| Formula | Space group | Case | Method | Remark | Result | observed |
|---|---|---|---|---|---|---|
| YOI | P4/nmm | - | PBE | - | density 4.77 g/cm³; energy above competing phases -89 meV/atom; cohesive energy 5.61 eV/atom | - |
| CoGaAl2O6 | R3 | - | r²SCAN+U | - | density 5.26 g/cm³; energy above competing phases 38 meV/atom | - |
| NaPdI3 | P2/m | - | r²SCAN+rVV10 | - | formation energy -0.64 eV/atom | - |
| Cs3Zn4Sb5O18 | C2/m | - | r²SCAN+rVV10 | - | density 4.87 g/cm³; cohesive energy 4.15 eV/atom | - |
| NiF3 | P21/c | - | r²SCAN+U | - | formation energy -1.82 eV/atom | - |
| double perovskite La2CoRuO6 | - | - | r²SCAN+U | - | largest atomic moment 2.58 μB; magnetisation 0.00 T; lead of parallel spins over the best other order -11 meV per magnetic atom | - |
| PaIn3 | Pm-3m | - | r2SCAN | - | density 9.54 g/cm³; energy above competing phases -139 meV/atom; cohesive energy 3.65 eV/atom; states at Fermi level 1.21 per eV per atom | - |
| LiSiBO4 | I-4 | - | r2SCAN | - | theoretical least direct gap 7.83 eV | - |
| LuZrF6 | Fm-3m | - | r2SCAN | - | density 4.09 g/cm³; energy above competing phases 159 meV/atom; cohesive energy 5.85 eV/atom | - |
| Ag3CuS2 | C2/m | - | r²SCANh | - | theoretical least direct gap 1.90 eV; density 6.22 g/cm³; energy above competing phases -1 meV/atom | Ag3CuS2 (jalpaite, I41/amd): density = 6.93 g/cm³; Ag3CuS2 (room-temperature tetragonal, I41/amd): band gap = 1.05 eV (powder, 300 K, diffuse reflectance) |
| Th2SeS3 | P21/m | species: S Th2S3, start: crystal | rev-vdW-DF2 | the crystal is unstable | energy to give off solid S 2.12 eV per S atom; energy to give off solid Th2S3 1.95 eV per formula unit of Th₂S₃ | - |
| AcPdAsN | P4/nmm | - | the learned potential PET-MAD, at its own relaxed structure and not DFT's | - | volume in a learned potential, at its own relaxed structure 21.17 Å³ per atom; formation energy in a learned potential, at its own relaxed structures -0.771 eV per atom; energy above rivals in a learned potential, at its own relaxed structures 218 meV per atom | - |
| Ba2Co2As2Cl | I4/mmm | double counting: following, kelvin: 600 | PBEsol+DMFT at 600 K | - | magnetic ions' share of the states at the poorer edge of the gap by DMFT, taken as 0 if there is no gap or a wide band sets it 0.0 % | - |
| (H3O)Cl5 | Cm | - | PBE+D3 | - | formation energy -0.58 eV/atom | - |
| perovskite CaNbO3 | - | - | r2SCAN | - | volume 12.2 Å³/atom | - |
| CoPdHg8 | Pm-3m | - | r2SCAN | - | density 12.28 g/cm³; energy above competing phases 75 meV/atom; cohesive energy 1.24 eV/atom; states at Fermi level 0.41 per eV per atom | - |
| K3MnH5 | I4/mcm | - | r2SCAN | - | largest atomic moment 3.40 μB; magnetisation 0.00 T; lead of parallel spins over the best other order -23 meV per magnetic atom | - |
| RhSeI | P3m1 | - | r²SCAN+D4 | - | density 6.93 g/cm³; energy above competing phases 76 meV/atom | - |
| KCd2BS4 | I-42m | - | r²SCAN+rVV10 | - | magnetic moment 0.00 μB/atom | - |
| EuAg5 | P6/mmm | - | r2SCAN | - | magnetic moment 1.21 μB/atom | - |
| KMo3S3 | P63/m | - | r²SCAN+rVV10 | - | magnetic moment 0.00 μB/atom | - |
| Na2Ni3O6 | C2/m | - | r²SCAN+rVV10 | - | density 4.71 g/cm³; energy above competing phases -4 meV/atom; cohesive energy 4.45 eV/atom | - |
| Rb2PdS3 | C2/c | - | optB86b-vdW | - | formation energy -0.86 eV/atom | - |
| Cr4CN3 | P-6m2 | - | PBE | - | formation energy -0.42 eV/atom | - |